Q: What does DFT-r2SCAN give for monoclinic InPd2Au2 (C2/m, no. 12) (remark: doubtful)?
A: The Drude plasma energy (mean over directions) is 7.371 eV.

Task: estimate the RPA@r2SCAN result for ZrNH (F-43m).
Answer: energy of formation -1.17 eV per atom

Task: estimate the PBEsol+D3(BJ) result for trigonal ZnHgMg2Te4 (P3m1, no. 156).
Answer: hole mass (harmonic mean over directions) 0.194 m_e

Q: What does DFT-r2SCAN give for wurtzite BAs (P63mc, no. 186)?
A: The mean lattice thermal conductivity at 300 K is 1069 W/(m K), the lattice thermal conductivity across the c axis at 300 K is 1154 W/(m K), the lattice thermal conductivity along the c axis at 300 K is 899.3 W/(m K) and the mean lattice thermal conductivity at 300 K with a single isotope of each element is 1234 W/(m K).
Measurements on BAs (F-43m) find a thermal conductivity of 1000 W/(m K) and a thermal conductivity of 1320 W/(m K) (295 K). Measurements on BAs (zincblende, F-43m) find a thermal conductivity of 1300 W/(m K) (single crystal, 298 K, nearly defect-free).

Task: estimate the DFT-HSE06 result for cubic YLaCd4 (F-43m, no. 216).
Answer: volume 25.4 Å³ per atom

Q: What does DFT-r2SCAN give for Ca2Cu2AsSb (P-6m2) (remark: without LO-TO splitting)?
A: The top optical phonon is 238 cm⁻¹.

Task: estimate the PBEsol+DMFT result for tetragonal SnCo2Ti (I4/mmm, no. 139).
Answer: largest lasting moment of a d shell in the paramagnet 0.557 μB, largest instantaneous moment of a d shell 1.593 μB and mass enhancement of the quasiparticles 2.051

Task: estimate the PBEsol+DMFT result for tetragonal CuPt2Fe (P4/mmm, no. 123).
Answer: largest lasting moment of a d shell in the paramagnet 2.731 μB and largest instantaneous moment of a d shell 2.920 μB